At the DFT-r2SCAN level, CuIn2AsSe2 [I-4m2] shows a unit cell dimension a of 4.211 Å, a cell length c of 17.52 Å, a crystallographic density Dx of 5.623 g/cm3 and an avg. NN distance rNN of 2.530 Å.
According to DFT-PBEsol, Bi2WO6 (bismuth tungsten oxide) [C2/m] has a unit cell dimension a of 16.18 Å, a unit cell dimension b of 3.808 Å, a cell length c of 8.214 Å, a crystallographic density Dx of 9.357 g/cm3, an avg. NN distance rNN of 2.058 Å and a conventional-cell β of 101.8 degrees. Experiment gives Bi2WO6 (Pca21) a density of 9.5 g/cm³.
At the HSE06+D3 level, C6H10Cl4N4Pt [P-1] (at 6 GPa) shows a unit cell dimension a of 6.598 Å, a unit cell dimension b of 6.513 Å, a cell length c of 6.852 Å, a crystallographic density Dx of 3.139 g/cm3, an avg. NN distance rNN of 1.261 Å and a shortest bond length from Pt to its first coordination sphere of 2.275 Å. Measurements on C6H10Cl4N4Pt (P-1) find a = 7.022 Å (293 K, powder X-ray diffraction, on the paper's own axes).
According to DFT-r2SCAN, MnFeCo2Ni4 [Pmm2] (-4.5% biaxial strain in the (001) plane) has a unit cell dimension a of 3.352 Å, a unit cell dimension b of 3.406 Å, a cell length c of 7.503 Å, a crystallographic density Dx of 8.982 g/cm3, an avg. NN distance rNN of 2.390 Å and a shortest bond length from Mn to its first coordination sphere of 2.390 Å.
At the DFT-HSE06 level, Cs2MoOCl5 [I4mm] shows a unit cell dimension a of 7.380 Å, a cell length c of 10.47 Å, a crystallographic density Dx of 3.233 g/cm3 and an avg. NN distance rNN of 2.540 Å.
At the r²SCAN+rVV10 level, PbFBr [Cmcm] (started as Cmcm) shows a unit cell dimension a of 6.064 Å, a unit cell dimension b of 11.73 Å, a cell length c of 4.465 Å, a crystallographic density Dx of 6.399 g/cm3, an avg. NN distance rNN of 2.582 Å and a min. NN distance for Pb of 2.356 Å.
According to DFT-PBEsol, RuAlO3 [R-3] has a unit cell dimension a of 4.847 Å, a cell length c of 14.07 Å, a crystallographic density Dx of 6.127 g/cm3 and an avg. NN distance rNN of 1.892 Å.
At the DFT-r2SCAN level, CoCu6Al7 [P2/m] (+0.75% biaxial strain in the (001) plane) shows a unit cell dimension a of 6.616 Å, a unit cell dimension b of 2.918 Å, a cell length c of 9.290 Å, a crystallographic density Dx of 5.881 g/cm3, an avg. NN distance rNN of 2.514 Å and a shortest bond length from Cu to its first coordination sphere of 2.526 Å.
According to DFT-r2SCAN, ScSbS [P4/nmm] (+3% uniaxial strain along [001]) has a unit cell dimension a of 3.976 Å, a cell length c of 8.460 Å, a crystallographic density Dx of 4.936 g/cm3, an avg. NN distance rNN of 2.664 Å, a shortest bond length from Sc to its first coordination sphere of 2.590 Å and a maximum first-shell bond length around scandium of 3.321 Å.
According to DFT-HSE06, BiF3 (bismuth(III) fluoride) [P6_3/mmc] (at 7.5 GPa) has a unit cell dimension a of 4.011 Å, a cell length c of 7.054 Å, a crystallographic density Dx of 8.989 g/cm3, an avg. NN distance rNN of 2.317 Å, a shortest bond length from Bi to its first coordination sphere of 2.316 Å and a maximum first-shell bond length around bismuth of 2.612 Å. As measured, BiF3 (phase not stated) at ambient pressure has a density of 8.3 g/cm³.
According to DFT-r2SCAN, beta-Al2TiO5 [Cmcm] has a unit cell dimension a of 3.596 Å, a unit cell dimension b of 9.348 Å, a cell length c of 9.665 Å, a crystallographic density Dx of 3.717 g/cm3, an avg. NN distance rNN of 1.850 Å and a shortest bond length from O to its first coordination sphere of 1.827 Å. As measured, Al2TiO5 (Cmcm) has a = 3.6 Å (pseudobrookite, Cmcm setting, single-crystal X-ray diffraction, on the paper's own axes) and a density of 3.68 g/cm³.
At the DFT-r2SCAN level, MgZrGa6 [C2/m] (P4/mmm order) shows a unit cell dimension a of 8.252 Å, a unit cell dimension b of 8.296 Å, a cell length c of 4.026 Å, a crystallographic density Dx of 6.433 g/cm3 and an avg. NN distance rNN of 2.865 Å.
According to DFT-PBEsol, Ni2AgIn2 [P3m1] has a unit cell dimension a of 4.284 Å, a cell length c of 5.233 Å, a crystallographic density Dx of 9.080 g/cm3 and an avg. NN distance rNN of 2.561 Å.
According to DFT-r2SCAN, Au3Cu2 [P-3m1] has a unit cell dimension a of 4.255 Å, a cell length c of 5.235 Å, a crystallographic density Dx of 14.53 g/cm3, an avg. NN distance rNN of 2.591 Å, a shortest bond length from Au to its first coordination sphere of 2.591 Å and a maximum first-shell bond length around gold of 3.058 Å.
According to DFT-r2SCAN, Au2Cu3 [I4/mmm] has a unit cell dimension a of 3.077 Å, a cell length c of 14.72 Å, a crystallographic density Dx of 13.93 g/cm3 and an avg. NN distance rNN of 2.597 Å.
At the DFT-HSE06 level, LaLuAl2O6 [P-3m1] (at 10 GPa) shows a unit cell dimension a of 3.474 Å, a cell length c of 11.26 Å, a crystallographic density Dx of 6.546 g/cm3, an avg. NN distance rNN of 1.910 Å, a shortest bond length from La to its first coordination sphere of 2.317 Å and a maximum first-shell bond length around lanthanum of 2.317 Å.
According to DFT-r2SCAN, Ti2PdNi3Al2 [P3m1] (-1% uniaxial strain along [1-100]) has a unit cell dimension a of 4.013 Å, a cell length c of 7.812 Å, a crystallographic density Dx of 6.546 g/cm3, an avg. NN distance rNN of 2.431 Å, a shortest bond length from Pd to its first coordination sphere of 2.481 Å and a maximum first-shell bond length around palladium of 2.749 Å.
At the DFT-PBEsol level, Co2Pd3Ni2 [R3m] shows a unit cell dimension a of 2.622 Å, a cell length c of 43.88 Å, a crystallographic density Dx of 10.57 g/cm3 and an avg. NN distance rNN of 2.522 Å.
According to DFT-HSE06, Pb3MoO6 [C2/m] (-2% biaxial strain in the (001) plane) has a unit cell dimension a of 9.730 Å, a unit cell dimension b of 5.660 Å, a cell length c of 6.427 Å, a crystallographic density Dx of 8.861 g/cm3, an avg. NN distance rNN of 2.060 Å and a shortest bond length from O to its first coordination sphere of 1.849 Å.
According to DFT-PBEsol, CoCu6 [R-3m] has a unit cell dimension a of 2.501 Å, a cell length c of 43.40 Å, a crystallographic density Dx of 9.331 g/cm3 and an avg. NN distance rNN of 2.501 Å.
At the DFT-r2SCAN level, Ti8SiC3 [R-3m] shows a unit cell dimension a of 6.186 Å, a cell length c of 16.13 Å, a crystallographic density Dx of 4.167 g/cm3, an avg. NN distance rNN of 2.138 Å, a shortest bond length from C to its first coordination sphere of 2.107 Å and a maximum first-shell bond length around carbon of 2.157 Å.
According to DFT-r2SCAN, FeBi2O6 [Pnnm] (at 20 GPa) has a unit cell dimension a of 5.362 Å, a unit cell dimension b of 4.416 Å, a cell length c of 8.824 Å, a crystallographic density Dx of 9.057 g/cm3, an avg. NN distance rNN of 1.908 Å and a shortest bond length from Bi to its first coordination sphere of 2.096 Å.
According to DFT-PBEsol, full-Heusler ZrCo2Ga [Fm-3m] has a unit cell dimension a of 5.977 Å, a crystallographic density Dx of 8.674 g/cm3 and an avg. NN distance rNN of 2.588 Å.
At the DFT-r2SCAN level, Sr2TeSeV4O16 [C2/m] (at 3 GPa) shows a unit cell dimension a of 16.15 Å, a unit cell dimension b of 5.712 Å, a cell length c of 8.178 Å, a crystallographic density Dx of 4.121 g/cm3, an avg. NN distance rNN of 1.800 Å and a shortest bond length from O to its first coordination sphere of 1.650 Å.